ZrLi2F6 (space group No. 162) was studied in PBEsol (remark: the highest polar mode's), where its transverse optical phonon frequency at the Γ point equals 487 cm^-1.
Within MS2, filled skutterudite Ru4PrP12 is found to have a modulus of elasticity in shear (isotropic) of 108 GPa, an effective isotropic Young modulus Y of 269 GPa, a Poisson's ratio (polycrystalline average) of 0.247, an elastic stiffness coefficient c11 of 314 GPa, an elastic stiffness coefficient c12 of 108 GPa and an elastic stiffness coefficient c13 of 108 GPa.
Within optB86b-vdW, Ba2CuTeO6 (space group C2/m) (remark: in its own antiferromagnetic order) is found to have a magnetic moment of 0.00 μB per atom.
Within PBE, Tl2Te (space group No. 15) is found to have a unit-cell edge length a of 16.271 Å, a unit-cell parameter b of 9.199 Å, a lattice parameter c of 32.271 Å and a unit-cell angle β of 98.54 °.
Within PET-OMATPES (a learned potential that was trained on r2SCAN), at its own relaxed structure and not DFT's, Pt3Ta (space group No. 11) is found to have a ΔHf of -0.77 eV atom⁻¹.
Measurements on MoCaO4 (I41/a) find a band gap of 3.79 eV (tetragonal scheelite, powder, UV-vis diffuse reflectance). Within QSGW, powellite (MoCaO4) (using the r²SCAN-relaxed structure) is found to have a computed electronic band gap of 6.82 eV.
Experimentally, TiSe2 (P-3m1) has a volume of 21.80 Å³/atom (diffraction). 1T-TiSe2 was studied in OFR2, where its V/N equals 21.8 Å³ per atom.
Experiment gives InKSe2 (C2/c) a volume of 31.17 Å³/atom (diffraction). InKSe2 (space group No. 15) was studied in r2SCANh, where its V/N equals 32.0 Å³ per atom.
Experimentally, ZrSiO4 (I41/amd) has a formation enthalpy of -2033.4 kJ/mol (zircon). zircon (ZrSiO4) was studied in PBE, where its ΔHf equals -3.12 eV atom⁻¹.
Experiment gives AlO(OH) (Pmn21) a volume of 7.05 Å³/atom (diffraction). AlO(OH) (space group Pmn21) was studied in r2SCAN+rVV10, where its V/N equals 7.0 Å³ per atom.
Within RPBE, Au2Hf (space group No. 139) is found to have a magnetic moment of 0.00 μB per atom.
As measured, BaV2O8Se (Pnma) has a volume of 14.02 Å³/atom (296 K, diffraction). BaV2O8Se (space group No. 62) was studied in AM05, where its V/N equals 14.4 Å³ per atom.
In experiments on VHoO4 (I41/amd), the band gap is 3.79 eV (optical absorption). zircon-type VHoO4 was studied in r2SCAN0 (remark: 4f levels left out), where its computed smallest direct gap equals 5.68 eV.
Within LDA, Mo2BC (space group No. 63) is found to have an elastic stiffness coefficient c33 of 618 GPa, an elastic stiffness coefficient c44 of 187 GPa and an elastic stiffness coefficient c66 of 193 GPa.
In experiments on SrWO4 (I41/a), the highest zone-centre phonon is 921 cm⁻¹ (room-temperature Raman scattering). scheelite SrWO4 (space group I41/a) was studied in PBEsol, harmonic, on the crystal relaxed again in that (remark: without LO-TO splitting), where its highest-frequency Γ mode without LO–TO splitting equals 915 cm^-1.
Measurements on TiRh (phase not stated) find a formation enthalpy of -143 kJ/mol (calorimetry at 1400 K, high-temperature mixing calorimetry). Within LDA, TiRh (space group P4/mmm) is found to have a ΔHf of -0.75 eV atom⁻¹.
tetragonal BiOI (space group No. 129) was studied in LDA (remark: the highest of several in any direction), where its LO(Γ) frequency equals 490 cm^-1.
Within PBEsol, L21 AlVMn2 is found to have a ΔHf of -0.28 eV atom⁻¹.
When HgCl (I4/mmm) is measured, the highest zone-centre phonon is 270 cm⁻¹ (A1g symmetric Hg-Cl stretch, Raman). Within PET-MAD, harmonic, on a structure that the potential relaxed and DFT didn't, HgCl (space group No. 139) (remark: without LO-TO splitting) is found to have a highest-frequency Γ mode without LO–TO splitting of 268 cm^-1.
As measured, SbSI (phase not stated) has an electronic permittivity of 10 (along c, 295 K). Within r²SCAN, paraelectric SbSI (space group No. 62) (crystal structure from r2SCAN with D4 dispersion) is found to have a high-frequency dielectric constant ε∞ of 8.76.
Experiment gives TmPO4 (I41/amd) a volume of 11.62 Å³/atom (diffraction). TmPO4 (space group I41/amd) was studied in optB88-vdW, where its V/N equals 11.7 Å³ per atom.
FeDyO3 orthoferrite was studied in PBE+D3 (remark: in its own antiferromagnetic order; 4f moments left out), where its magnetic moment equals 0.00 μB per atom.
Experimentally, Lu2O3 (Ia-3) has a shear modulus of 69.31 GPa (Mn2O3 type, polycrystal, 293 K, 96% dense, resonance), a Young's modulus of 180 GPa (cubic) and a Poisson's ratio of 0.287 (293 K). cubic Lu2O3 was studied in HSE06+D3, where its modulus of elasticity in shear (isotropic) equals 75.8 GPa, its effective isotropic Young modulus Y equals 198 GPa, its Poisson's ratio (polycrystalline average) equals 0.303, its elastic stiffness coefficient c11 equals 252 GPa, its elastic stiffness coefficient c12 equals 125 GPa and its elastic stiffness coefficient c13 equals 125 GPa.
Experimentally, NiSO4 (Cmcm) has a volume of 10.68 Å³/atom (diffraction). Within HSEsol, NiSO4 (space group No. 63) is found to have a V/N of 10.4 Å³ per atom.
As measured, Ti6K2O13 (C2/m) has a band gap of 3.5 eV (powder). Within B3LYP, jeppeite (Ti6K2O13) (space group No. 12) (using the r²SCAN-relaxed structure) is found to have a computed electronic band gap of 4.75 eV.
Experimentally, AgGaSe2 (I-42d) has a band gap of 1.8 eV (chalcopyrite, 298 K). Within HSE06, chalcopyrite AgGaSe2 (space group I-42d) is found to have a computed electronic band gap of 1.40 eV.
HgGdCsSe3 (space group No. 63) was studied in PBE, where its site-resolved spin magnetic moment of Gd equals 6.89 μ_B.
When YSb (Fm-3m) is measured, the volume is 29.28 Å³/atom (diffraction). Within BLYP, rock-salt YSb is found to have a V/N of 31.4 Å³ per atom.
When WB4 (hexagonal hP10, P63/mmc) is measured, the bulk modulus is 262.5 GPa (single crystal, 295 K, single-crystal X-ray diffraction under pressure to 54 GPa). Within B3LYP, Reuss's bound, as under hydrostatic pressure, WB4 (space group P63/mmc) is found to have a compression modulus of 284 GPa.
Within HSE06, BaFeF4 (space group Cmc21) (on the r2SCAN structure) (remark: on the structure from r²SCAN) is found to have a high-frequency dielectric constant ε∞ of 2.37.
Experiment gives HgF2 (Fm-3m) a = 5.54 Å (fluorite type). Within r²SCAN, HgF2 (space group Fm-3m) is found to have a unit-cell edge length a of 5.552 Å.
Measurements on Ag5IO6 (R-3c) find a band gap of 1.4 eV (optical). Ag5IO6 (space group R-3c) (on the r2SCAN structure) was studied in CAM-B3LYP, where its computed electronic band gap equals 4.04 eV.